compound  space group  system  measured  theory  remark  result
AgGaSSe  R3m, rhombohedral  -  -  rVV10  -  formation enthalpy -0.08 eV atom⁻¹
Hf4GeSi  I422, tetragonal  -  -  PET-MAD-S 1.6 (machine-learned potential)  -  shear modulus (VRH average) 85.78 GPa; polycrystalline Young's modulus (Hill) 207.9 GPa; single-crystal elastic constant C11 223.0 GPa; single-crystal elastic constant C12 73.91 GPa; single-crystal elastic constant C13 65.94 GPa; single-crystal elastic constant C33 224.7 GPa
MgAl2GeN4  Pm, monoclinic  -  -  mBEEF  -  CBM effective mass 0.29 m_e
Pd2Ni2GeSi  P4mm, tetragonal  -  -  PBEsol  -  single-crystal elastic constant C33 337.6 GPa; single-crystal elastic constant C44 70.42 GPa; Poisson's ratio (Voigt–Reuss–Hill average) 0.348; polycrystalline longitudinal sound velocity 5.540 km s⁻¹; polycrystalline transverse sound velocity 2.676 km s⁻¹; elastic-constant Debye temperature TD 382.4 K
MoMn2O6  P-31m, trigonal  -  -  SevenNet-0 (machine-learned potential)  -  volume 10.7 Å^3/atom
Cu2In4SbAsTe4  C222, orthorhombic  -  -  HSE06  -  calculated energy band gap 0.60 eV
WPt2Ni  I4/mmm  -  -  r2SCAN  -  electrical resistivity at 300 K 22.0 μΩ cm
YBiO2I2  P4mm, tetragonal  +2% (001) biaxial strain  -  GW (G₀W₀@r2SCAN)  -  calculated energy band gap 3.06 eV
Ti2CuAg3  P-6m2, hexagonal  +1.5% (11-20) biaxial strain  -  r2SCAN  without LO-TO splitting  highest Γ-point phonon frequency 207 cm⁻¹
Ba2CoSn  R3m, rhombohedral  -  -  HSE06  -  calculated energy band gap 0.00 eV
PbSe2  Pa-3  -  -  MACE-MPA-0 (machine-learned potential)  -  lowest Γ-point phonon frequency excluding acoustic modes (imaginary reported as negative) 18.36 cm⁻¹
chalcopyrite CuGaTe2  -  -1.5% axial strain in the [110] direction  unstrained CuGaTe2 (I-42d): band gap 1.24 eV (at about 300 K)  HSE06  -  calculated energy band gap 1.32 eV
PbGe3Si8  P3m1  -  -  rev-vdW-DF2  -  D(E) averaged from about 0.4 eV below to about 0.4 eV above EF 0.106 states/eV per atom
W2P3  P-6m2, hexagonal  -  -  HSE06  doubtful: it includes the strain energy of another functional's geometry  formation enthalpy -0.42 eV atom⁻¹
Mg2Zn3SSe4  R3m, rhombohedral  +0.8% (10-10) biaxial strain  -  LDA  -  calculated energy band gap 1.19 eV
LaRu  P63/mmc, hexagonal  -  -  MS-PBEl  -  formation enthalpy -0.17 eV atom⁻¹
Sn5GeSi3C3  Cm, monoclinic  -1% (010) biaxial strain  -  PBEsol+D3(BJ)  -  D(E) averaged from about 0.4 eV below to about 0.4 eV above EF 0.117 states/eV per atom
HfAuAl  P-6m2, hexagonal  -  -  rev-vdW-DF2  -  formation enthalpy -0.61 eV atom⁻¹
CuInSn  P42/mmc, tetragonal  -  -  PBEsol  -  formation enthalpy -0.03 eV atom⁻¹
ZnSnO3  C2/m  -  ZnSnO3 (R-3): band gap 3.7 eV (powder, optical absorption)  HSE06  -  calculated energy band gap 2.67 eV
BaGa3In  I4mm, tetragonal  -  -  LDA  without LO-TO splitting  highest Γ-point phonon frequency 187 cm⁻¹
Ge5S4Se  C2/m, monoclinic  -  -  PET-OMat-S (machine-learned potential)  -  formation enthalpy -0.20 eV atom⁻¹
PbBe4SSe4  I-4m2, tetragonal  -  -  PET-MAD-S 1.6 (machine-learned potential)  without LO-TO splitting  highest Γ-point phonon frequency 582 cm⁻¹
wurtz-stannite Cu2ZnSiS4  -  [001] axis strained by +2.25%, remaining dimensions unchanged  -  r2SCAN  -  low-frequency dielectric constant 9.0
RuZnGa2  P4/mmm  -  -  GAM  -  calculated energy band gap 0.00 eV
BaAuGe  P63/mmc  -  -  PBEsol  -  formation enthalpy -0.66 eV atom⁻¹
Li3Au3H4F2  Cm, monoclinic  -  -  PBEsol  -  lowest Γ-point phonon frequency excluding acoustic modes (imaginary reported as negative) 54.25 cm⁻¹
Fe3Zn  P4/mmm, tetragonal  -  -  HSE06  -  volume 13.0 Å^3/atom
BaScPt2Zn  I-4m2, tetragonal  -  -  HSE06  -  formation enthalpy -0.92 eV atom⁻¹
Heusler MnFe2Si  -  applied [110]–[001] shear of +3.6%  -  PBEsol  -  lowest Γ-point phonon frequency excluding acoustic modes (imaginary reported as negative) 242.8 cm⁻¹
Rb4SSe  P4/mmm, tetragonal  +1% equibiaxial strain in (001), other strain components zero  -  PBEsol  without LO-TO splitting  highest Γ-point phonon frequency 151 cm⁻¹
AlBAsSb  R3m, rhombohedral  2 GPa  -  SevenNet-0 (machine-learned potential)  -  volume 19.3 Å^3/atom